WMoS3Se (P3m1), +3% biaxial strain in the (0001) plane, other dimensions held
functional: PBE+D3(BJ)
remark: without LO-TO splitting
highest optical phonon frequency at Γ: 429 1/cm

In2ClBr (Amm2)
functional: PBEsol
ρ: 4.953 g/cm^3
⟨dNN⟩: 2.895 Å
cell length a: 4.435 Å
unit cell dimension b: 4.382 Å
lattice parameter c: 11.90 Å
average In-site bond length (first coordination sphere): 3.133 Å

Zr3C2 (R3m)
functional: PET-OMAD-S (machine-learned potential)
formation energy per atom: -0.77 eV/atom

SnBi (I-4m2), +3.6% biaxial strain in the (100) plane
functional: r2SCAN
theoretical VBM–CBM gap: 0.00 eV

GeSiP2O (Cc)
functional: SevenNet-l3i5 (machine-learned potential)
volume: 18.3 Å³/atom

hcp Ru (P63/mmc), at 2 GPa
functional: PBE
density of states within about 0.2 eV of the Fermi energy: 0.791 states/eV per atom
mean Fermi velocity ⟨vF⟩: 6.608 10⁵ m/s

anatase TiO2 (I4_1/amd)
functional: revPBE
theoretical direct band gap: 2.500 eV
lab value: smallest direct gap = 3.5 eV (anatase)

ScAlO3 (R32), +2% biaxial strain in the (0001) plane, other dimensions held
functional: PBE
strain energy Es: 12.03 meV/atom
mean biaxial stress (tension positive): 9.322 GPa

bcc Co
functional: PBE
density of states within about 0.2 eV of the Fermi energy: 1.512 states/eV per atom
mean Fermi velocity ⟨vF⟩: 3.181 10⁵ m/s
spin polarisation near the Fermi level: -80.76 %
maximum spin magnetic moment on a single atom: 1.779 μB
ΔE vs. HCP: 87.85 meV/atom
lab value: Co (Im-3m): ordered moment = 1.7 μB (film, for Co)

BaScIr6Si4 (P6/mmm), at 12 GPa
functional: RPBE
remark: doubtful
density of states within about 0.4 eV of the Fermi energy: 0.321 states/eV per atom

CoNi3Si8 (Cmmm), +0.8% uniaxial strain along [010]
functional: GFN1-xTB (tight binding)
volume: 14.5 Å³/atom

ScGe2SbTe5 (P3m1), +0.5% uniaxial strain along [11-20]
functional: rev-vdW-DF2
volume: 29.2 Å³/atom

Cu3Zn2 (R-3m), +1.5% biaxial strain in the (0001) plane
functional: PBE
cell length a: 2.681 Å
lattice parameter c: 31.86 Å
ρ: 8.070 g/cm^3
⟨dNN⟩: 2.581 Å
shortest Cu–neighbor distance in the first coordination shell: 2.555 Å
longest Cu bond length in the first coordination shell: 2.681 Å

Rb3K3MnO4 (P6_3mc)
functional: r2SCAN
maximum spin magnetic moment on a single atom: 4.360 μB

MoSTe (P6_3mc)
functional: GW (G0W0 from PBE)
theoretical VBM–CBM gap: 0.66 eV

Pb4Mg4S7Se (Cm), +1% biaxial strain in the (100) plane
functional: PBEsol
longest Mg bond length in the first coordination shell: 2.636 Å
out-of-plane strain normal to (100): -1.026 %

Li2GeMoO6 (R-3)
functional: PBEsol
remark: without LO-TO splitting
highest optical phonon frequency at Γ: 858 1/cm

Hg3S2Se (C2)
functional: LDA
harmonic average of the effective mass of holes over crystal directions: 1.082 m0

SrGa2 (P6/mmm)
functional: PW91
volume: 26.4 Å³/atom

SnWSe4 (P2/m)
functional: LDA
formation energy per atom: -0.28 eV/atom

alpha-Sn
functional: GFN1-xTB (tight binding)
volume: 34.4 Å³/atom
lab value: volume = 34.19 Å³/atom (diffraction)

Nb3WC2 (Cm), +0.5% uniaxial strain along [001]
functional: r2SCAN
cell length a: 11.13 Å
unit cell dimension b: 3.107 Å
lattice parameter c: 5.421 Å
ρ: 9.852 g/cm^3
⟨dNN⟩: 2.163 Å
shortest C–neighbor distance in the first coordination shell: 2.137 Å

MoTe2, 2D sheet
functional: HSEsol
ionization potential (IP): 5.30 eV

WMoS2Se2 (P-6m2), +1% uniaxial strain along [1-100], other dimensions held
functional: PBE+D3(BJ)
electron effective mass: 0.62 m0

Fe3In (Pm-3m)
functional: PBE
bulk modulus B: 148 GPa

CaZnSn2O6 (R3)
functional: SevenNet-l3i5 (machine-learned potential)
volume: 12.9 Å³/atom

C15 HfZn2
functional: PBE
VRH Poisson's ratio: 0.281
polycrystalline longitudinal sound velocity: 4.250 km s⁻¹
speed of sound (shear waves, polycrystal): 2.345 km s⁻¹
Debye temperature (elastic): 305.3 K
lab value: Debye temperature = 289 K (calorimetric, low-temperature thermal measurement)

GeFe2O4 (Fd-3m), -0.75% biaxial strain in the (111) plane
functional: PBEsol
density of states within about 0.4 eV of the Fermi energy: 0.447 states/eV per atom
spin polarisation near the Fermi level: -98.73 %
maximum spin magnetic moment on a single atom: 3.408 μB
strain energy Es: 0.771 meV/atom
lab value: unstrained GeFe2O4 (Fd-3m): ordered moment = 4.05 μB (for Fe, 1.8 K, neutron powder diffraction)

Bi2Te3 (R-3m), +2% biaxial strain in the (0001) plane
functional: PET-OMAD-S+D3(BJ) (machine-learned potential)
volume: 32.0 Å³/atom
lab value: unstrained Bi2Te3 (R-3m): volume = 33.87 Å³/atom (diffraction)

Cd2ZnSSe2 (Cm), +1% biaxial strain in the (100) plane
functional: Stillinger-Weber (force field)
strain energy Es: 1.770 meV/atom
mean biaxial stress (tension positive): 1.136 GPa

SnSiS4 (C2)
functional: PBE+D3
remark: doubtful: it includes the strain energy of another functional's geometry
formation energy per atom: -0.47 eV/atom

CuInV2O6 (P4/mmm)
functional: PBE
density of states within about 0.2 eV of the Fermi energy: 0.364 states/eV per atom
spin polarisation near the Fermi level: 1.47 %